Computed values

DFT-r2SCAN gives B on the C site (BC) in AlGaTa<sub>4</sub>C<sub>2</sub> [P-6m2] (1 in 8) a unit cell dimension a of 3.095 angstrom, a length of lattice vector c of 13.78 angstrom, an average bond length at the dopant site (6 nearest neighbors) of 2.198 angstrom and a change in cell volume per atom of 0.472 %.

DFT-HSE06 gives Sn substituting for Ge (site 4 of 5) in Ge5Si7 [Pmm2] (10% Sn) a unit cell dimension a of 3.936 angstrom, a lattice parameter b of 3.941 angstrom, a length of lattice vector c of 16.71 angstrom, an average bond length at the dopant site (4 nearest neighbors) of 2.552 angstrom and a change in cell volume per atom of 1.994 %.

rVV10 gives Pt<sub>3</sub>SnS<sub>4</sub>Se<sub>4</sub> [Cm] a unit cell dimension a of 12.21 angstrom, a lattice parameter b of 3.750 angstrom, a length of lattice vector c of 12.87 angstrom, a density ρ of 7.126 g/cm³, a mean nearest-neighbour distance of 2.490 angstrom and an angle β between the conventional lattice vectors a and c of 114.8 deg.

DFT-r2SCAN predicts that Ni on the Ge site (NiGe) in alpha-quartz GeO<sub>2</sub> [P3<sub>1</sub>21] (1 in 9) has a unit cell dimension a of 4.992 angstrom, a length of lattice vector c of 5.677 angstrom, an average bond length at the dopant site (4 nearest neighbors) of 1.788 angstrom and a change in cell volume per atom of 0.186 %.

DFT-r2SCAN predicts that AlInYN<sub>3</sub> [P2<sub>1</sub>] has a unit cell dimension a of 6.059 angstrom, a lattice parameter b of 5.344 angstrom and a length of lattice vector c of 6.065 angstrom.

DFT-r2SCAN gives WO<sub>3</sub> [Pm-3m] a unit cell dimension a of 3.808 angstrom. In the lab, it shows a = 3.772 Å (powder).

DFT-r2SCAN gives Sb on the Be site (SbBe) in zinc-blende BeS (1 in 16) a unit cell dimension a of 4.967 angstrom, an average bond length at the dopant site (4 nearest neighbors) of 2.614 angstrom and a change in cell volume per atom of 5.934 %.

r2SCAN+D3(BJ) predicts that CdI2-type HfSe<sub>2</sub> has a unit cell dimension a of 3.744 angstrom and a length of lattice vector c of 6.199 angstrom. In experiments on it, a = 3.747 Å.

DFT-r2SCAN predicts that Au on the Pb site (AuPb) (site 3 of 3) in SnHf<sub>2</sub>Pb<sub>3</sub>O<sub>9</sub> [P3m1] (1 in 9) has a unit cell dimension a of 5.800 angstrom, a length of lattice vector c of 7.216 angstrom, an average bond length at the dopant site (3 nearest neighbors) of 2.156 angstrom and a change in cell volume per atom of -0.698 %.

DFT-r2SCAN predicts that S on the Te site (STe) in ordered CdSe<sub>0.5</sub>Te<sub>0.5</sub> [P3m1] (1 in 9) has a unit cell dimension a of 4.460 angstrom, a length of lattice vector c of 7.291 angstrom, an average bond length at the dopant site (4 nearest neighbors) of 2.571 angstrom and a change in cell volume per atom of -1.833 %.

DFT-PBEsol predicts that vanadium on the Nb site in GaNbF<sub>6</sub> [R-3] (1 in 4) has a unit cell dimension a of 6.188 angstrom, a length of lattice vector c of 15.44 angstrom, an average bond length at the dopant site (6 nearest neighbors) of 1.787 angstrom and a change in cell volume per atom of -4.196 %.

DFT-r2SCAN gives Sn<sub>2</sub>BaRb<sub>2</sub>Se<sub>4</sub> [C2/m] a unit cell dimension a of 18.56 angstrom, a lattice parameter b of 4.296 angstrom, a length of lattice vector c of 8.925 angstrom, a density ρ of 4.573 g/cm³, a mean nearest-neighbour distance of 2.937 angstrom and an angle β between the conventional lattice vectors a and c of 118.4 deg.

DFT-PBEsol predicts that V substituting for Ta in Ba2HoTaO6 [Fm-3m] (1 in 4) has a unit cell dimension a of 8.352 angstrom, an average bond length at the dopant site (6 nearest neighbors) of 1.911 angstrom and a change in cell volume per atom of -1.718 %.

DFT-r2SCAN predicts that In on the Bi site (InBi) in Bi<sub>2</sub>CuY<sub>6</sub> [P31m] (1 in 6) has a unit cell dimension a of 8.394 angstrom, a length of lattice vector c of 4.192 angstrom, an average bond length at the dopant site (9 nearest neighbors) of 3.255 angstrom and a change in cell volume per atom of -0.185 %.

DFT-r2SCAN gives N on the C site (NC) in Nb<sub>3</sub>SiC [Cmcm] (1 in 6) a unit cell dimension a of 3.329 angstrom, a lattice parameter b of 10.42 angstrom, a length of lattice vector c of 8.266 angstrom, an average bond length at the dopant site (6 nearest neighbors) of 2.202 angstrom and a change in cell volume per atom of -0.358 %.

DFT-r2SCAN predicts that Ge on the C site (GeC) (site 1 of 8) in MoW<sub>2</sub>Si<sub>5</sub>C<sub>8</sub> [R3m] (12.5% Ge) has a unit cell dimension a of 3.095 angstrom, a length of lattice vector c of 70.03 angstrom, an average bond length at the dopant site (3 nearest neighbors) of 2.518 angstrom and a change in cell volume per atom of 7.095 %.

r2SCAN+D3(BJ) predicts that Cl on the Se site (ClSe) in Po<sub>2</sub>Bi<sub>2</sub>Se [R-3m] (1 in 7) has a unit cell dimension a of 4.398 angstrom, a length of lattice vector c of 30.77 angstrom, an average bond length at the dopant site (6 nearest neighbors) of 3.202 angstrom and a change in cell volume per atom of 0.207 %.

DFT-HSE06 gives Sn on the Te site (SnTe) in wurtzite CdTe (1 in 18) a unit cell dimension a of 4.623 angstrom, a length of lattice vector c of 7.670 angstrom, an average bond length at the dopant site (4 nearest neighbors) of 2.884 angstrom and a change in cell volume per atom of 0.352 %.

r2SCAN+rVV10 predicts that GeHfBr6 [C2/m] has a unit cell dimension a of 6.676 angstrom, a lattice parameter b of 11.51 angstrom, a length of lattice vector c of 6.649 angstrom, a density ρ of 4.994 g/cm³, a mean nearest-neighbour distance of 2.623 angstrom and an average bond length from Ge to its 6 closest atoms of 2.776 angstrom.

DFT-r2SCAN gives ordered Mg<sub>0.5</sub>Hg<sub>0.5</sub>Se [P1] a unit cell dimension a of 4.043 angstrom, a lattice parameter b of 6.686 angstrom and a length of lattice vector c of 8.159 angstrom.

DFT-HSE06 predicts that Ge substituting for Bi (site 2 of 2) in SrBi2ZrO6 [R3] (1 in 8) has a unit cell dimension a of 6.018 angstrom, a length of lattice vector c of 16.04 angstrom and a change in cell volume per atom of 3.496 %.

DFT-r2SCAN gives Ga on the Zn site (GaZn) in ZnCdMgSe<sub>3</sub> [Imm2] (1 in 5) a unit cell dimension a of 4.199 angstrom, a lattice parameter b of 4.201 angstrom, a length of lattice vector c of 17.85 angstrom, an average bond length at the dopant site (4 nearest neighbors) of 2.582 angstrom and a change in cell volume per atom of 1.466 %.

DFT-r2SCAN predicts that Al substituting for Zn in ZrAgZn2 [Fm-3m] (1 in 16) has a unit cell dimension a of 6.438 angstrom, an average bond length at the dopant site (8 nearest neighbors) of 2.815 angstrom and a change in cell volume per atom of 0.480 %.

DFT-r2SCAN predicts that P on the S site (PS) (4-fold site) in Sc<sub>3</sub>S<sub>4</sub> [Cmmm] (6.25% P) has a unit cell dimension a of 7.434 angstrom, a lattice parameter b of 10.25 angstrom, a length of lattice vector c of 3.697 angstrom, an average bond length at the dopant site (4 nearest neighbors) of 2.548 angstrom and a change in cell volume per atom of 0.615 %.